In the lab, ScPt3 (Pm-3m) shows a volume of 15.45 Å³/atom (diffraction). Within r2SCAN+rVV10, L12 ScPt<sub>3</sub> is found to have a volume of 15.6 Å³ per atom.

Within optB86b-vdW, tetragonal barium copper sulfur fluoride (BaCuSF) (P4/nmm) is found to have a formation energy of -2.18 eV per atom.

cubic intermetallic NbRh<sub>3</sub> (Pm-3m) was studied in DFT-PBE, where its bulk modulus equals 253 GPa.

palladium cobaltate delafossite was studied in r2SCAN0, where its elastic constant C33 equals 696 GPa, its elastic constant C44 equals 66.8 GPa and its elastic constant C66 equals 114 GPa.

Within PBE+U, orthorhombic potassium ferrite (KFeO<sub>2</sub>) (Pbca) (remark: in its own antiferromagnetic order) is found to have a net magnetic moment of 0.00 μB per atom.

As measured, YbAs (Fm-3m) has a band gap of 0 eV (a metal, no gap). rock-salt ytterbium arsenide was studied in PBE0, where its theoretical band gap equals 0.00 eV.

Measurements on ZrGeTe4 (Cmc21) find a band gap of 0.5 eV (photoresponse onset). Within r2SCAN0, orthorhombic ZrGeTe<sub>4</sub> (Cmc2<sub>1</sub>) (structure from r2SCAN with the rVV10 vdW correction) is found to have a theoretical band gap of 1.51 eV.

Experiment gives InN (P63mc) a = 3.544, c = 5.718 Å (wurtzite). indium(III) nitride (InN) was studied in DFT-r2SCAN, where its lattice constant a equals 3.553 Å and its lattice constant c equals 5.732 Å.

hexagonal intermetallic Lu<sub>5</sub>In<sub>3</sub> (P6<sub>3</sub>/mcm) was studied in DFT-PBEsol, where its volume equals 26.0 Å³ per atom.

Measurements on NaNiO2 (C2/m) find a bulk modulus of 119.6 GPa (monoclinic Jahn-Teller distorted layered, 290 K, high-pressure neutron powder diffraction). Within RPBE, Reuss's bound, as under hydrostatic pressure, O'3-sodium nickelate (C2/m) is found to have a bulk modulus of 83 GPa.

hexagonal rhenium tetraboride (ReB<sub>4</sub>) (P6<sub>3</sub>/mmc) was studied in DFT-HSE06, where its volume equals 7.9 Å³ per atom.

Within r2SCANh, triclinic niobium pentabromide (NbBr<sub>5</sub>) (P-1) is found to have a theoretical least direct gap of 2.55 eV.

Experimentally, Zr2Ga (I4/mcm) has a = 6.708, c = 5.437 Å (diffraction). tetragonal intermetallic Zr<sub>2</sub>Ga (I4/mcm) was studied in DFT-HSE06, where its lattice constant a equals 6.703 Å and its lattice constant c equals 5.439 Å.

In experiments on NiTiO3 (R-3), the highest zone-centre phonon is 705 cm⁻¹ (powder, Raman spectroscopy). Within BEEF-vdW, ilmenite nickel titanium oxide (R-3) (remark: without LO-TO splitting) is found to have a highest zone-center phonon frequency of 650 cm⁻¹.

EuMnO3 (Pnma) was studied in DFT-r2SCAN, where its net magnetic moment equals 0.57 μB per atom.

Experimentally, Ag5IO6 (R-3c) has a band gap of 1.4 eV (optical). Within HSE06 with spin-orbit coupling, rhombohedral silver orthoperiodate (Ag<sub>5</sub>IO<sub>6</sub>) (R-3c) (r2SCAN-optimized structure) is found to have a theoretical band gap of 1.09 eV.